Calculated properties

Q: What does GFN1-xTB (tight binding) give for ordered Ga$_{0.4}$Al$_{0.6}$P$_{0.8}$As$_{0.2}$ (space group R3m)?
A: The polycrystalline shear modulus in the Voigt-Reuss-Hill approximation is 36.74 GPa, the VRH-averaged elastic modulus E is 93.30 GPa, the second-order elastic constant C$_{11}$ is 124.4 GPa, the second-order elastic constant C$_{12}$ is 44.01 GPa, the second-order elastic constant C$_{13}$ is 34.98 GPa and the second-order elastic constant C$_{33}$ is 131.2 GPa.

Q: What does Stillinger-Weber (force field) give for ordered Hg$_{0.5}$Cd$_{0.5}$Se$_{0.5}$Te$_{0.5}$ (space group R3m)?
A: The polycrystalline shear modulus in the Voigt-Reuss-Hill approximation is 20.34 GPa, the VRH-averaged elastic modulus E is 53.32 GPa, the second-order elastic constant C$_{11}$ is 75.17 GPa, the second-order elastic constant C$_{12}$ is 32.44 GPa, the second-order elastic constant C$_{13}$ is 31.49 GPa and the second-order elastic constant C$_{33}$ is 80.98 GPa.

Q: What does PET-OMat-S (machine-learned potential) give for NiPtGeSi (space group Pmn2$_{1}$)?
A: The polycrystalline shear modulus in the Voigt-Reuss-Hill approximation is 51.95 GPa and the VRH-averaged elastic modulus E is 139.6 GPa.

Task: estimate the MACE-MPA-0+D3(BJ) (machine-learned potential) result for B1 AlN (at 10 GPa).
Answer: polycrystalline shear modulus in the Voigt-Reuss-Hill approximation 283.7 GPa, VRH-averaged elastic modulus E 648.2 GPa and relative enthalpy (H − H$_{wurtzite}$) -44.01 meV/atom
Measurements on AlN (P63mc) at ambient pressure find a shear modulus of 130 GPa (polycrystal, ultrasonic). Measurements on AlN (phase not stated) at ambient pressure find a Young's modulus of 310 GPa (ceramic, liquid-phase sintered).

Task: estimate the DFT (LDA) result for Ge2SSe (space group R-3m).
Answer: polycrystalline shear modulus in the Voigt-Reuss-Hill approximation 52.86 GPa, VRH-averaged elastic modulus E 127.7 GPa, Poisson's ratio (Voigt–Reuss–Hill average) 0.208, polycrystalline longitudinal elastic wave velocity v$_{l}$ 5.243 km/s, polycrystalline transverse sound velocity 3.184 km/s and Debye temperature derived from elastic moduli 383.3 K

Q: What does MACE-MPA-0 (machine-learned potential) give for Pb$_{5}$InY$_{2}$ (space group I4/mmm)?
A: The polycrystalline shear modulus in the Voigt-Reuss-Hill approximation is 14.54 GPa, the VRH-averaged elastic modulus E is 39.66 GPa, the second-order elastic constant C$_{11}$ is 76.20 GPa, the second-order elastic constant C$_{12}$ is 30.33 GPa, the second-order elastic constant C$_{13}$ is 41.29 GPa and the second-order elastic constant C$_{33}$ is 60.48 GPa.

Task: estimate the PET-OMat-S (machine-learned potential) result for FePtPd2Ni4 (space group Pmm2).
Answer: polycrystalline shear modulus in the Voigt-Reuss-Hill approximation 77.37 GPa and VRH-averaged elastic modulus E 203.9 GPa

Task: estimate the PET-OMAD-S (machine-learned potential) result for Ga$_{3}$NPAs (space group P3m1).
Answer: polycrystalline shear modulus in the Voigt-Reuss-Hill approximation 42.38 GPa, VRH-averaged elastic modulus E 109.7 GPa, second-order elastic constant C$_{11}$ 142.4 GPa, second-order elastic constant C$_{12}$ 61.07 GPa, second-order elastic constant C$_{13}$ 50.44 GPa and second-order elastic constant C$_{33}$ 192.0 GPa

Q: What does SevenNet-0 (machine-learned potential) give for In$_{2}$PdNi$_{3}$ (space group I4mm)?
A: The polycrystalline shear modulus in the Voigt-Reuss-Hill approximation is 15.84 GPa, the VRH-averaged elastic modulus E is 45.40 GPa, the second-order elastic constant C$_{11}$ is 134.3 GPa, the second-order elastic constant C$_{12}$ is 92.93 GPa, the second-order elastic constant C$_{13}$ is 102.0 GPa and the second-order elastic constant C$_{33}$ is 159.8 GPa.

Task: estimate the Stillinger-Weber (force field) result for ordered Hg$_{0.375}$Zn$_{0.625}$S (space group Pm).
Answer: polycrystalline shear modulus in the Voigt-Reuss-Hill approximation 28.48 GPa, VRH-averaged elastic modulus E 77.04 GPa, Poisson's ratio (Voigt–Reuss–Hill average) 0.352, polycrystalline longitudinal elastic wave velocity v$_{l}$ 4.697 km/s, polycrystalline transverse sound velocity 2.243 km/s and Debye temperature derived from elastic moduli 269.1 K

Task: estimate the MACE-MPA-0 (machine-learned potential) result for RhCaO$_{2}$S (space group P4/mmm).
Answer: polycrystalline shear modulus in the Voigt-Reuss-Hill approximation 34.75 GPa, VRH-averaged elastic modulus E 91.55 GPa, second-order elastic constant C$_{11}$ 226.9 GPa, second-order elastic constant C$_{12}$ 123.2 GPa, second-order elastic constant C$_{13}$ 39.67 GPa and second-order elastic constant C$_{33}$ 69.31 GPa

Q: What does r2SCAN+rVV10 give for YN (space group P6$_{3}$/mmc) (P63/mmc starting geometry)?
A: The polycrystalline shear modulus in the Voigt-Reuss-Hill approximation is 54.29 GPa, the VRH-averaged elastic modulus E is 144.2 GPa, the total energy with respect to the NaCl-type structure is 130.2 meV/atom and the Poisson's ratio (Voigt–Reuss–Hill average) is 0.329.